DFT results

| Compound | Symmetry | System | measured | Functional | Volume [Å³/atom] |
|---|---|---|---|---|---|
| tetragonal In2Ni | P4/mmm, No. 123 | - | - | PBEsol | 19.2 |
| BaAl2O4 | P6322 | +1.5% uniaxial strain along [1-100] | unstrained BaAl2O4 (P6322): volume 14.88 Å³/atom (diffraction) | HSE06 | 15.0 |
| Sr2SnAgN | P4/mmm | - | - | PBEsol | 24.0 |
| monoclinic CuAg2SiSSe3 | Cm, No. 8 | - | - | BEEF-vdW | 23.8 |
| Na2AuBi | Cmcm | - | - | PBEsol | 26.1 |
| monoclinic GaAl2Zn6V3 | C2/m, No. 12 | -1.5% (001) biaxial strain | - | PBEsol | 13.2 |
| K2Sb2STe2Se | P1 | - | - | AM05 | 36.4 |
| cubic LiCs2Sb | F-43m, No. 216 | - | - | vdW-DF-cx | 36.8 |
| tetragonal AlSr2O4 | I4/mmm, No. 139 | - | - | LAK | 13.1 |
| tetragonal ordered Zr0.5Ti0.5N | P4/mmm, No. 123 | - | - | LDA | 10.5 |
| tetragonal Pb2ZnHgAs4 | I-4, No. 82 | - | - | r2SCAN | 28.3 |
| monoclinic SnHgAu2S3Te | Cm, No. 8 | - | - | WC | 25.4 |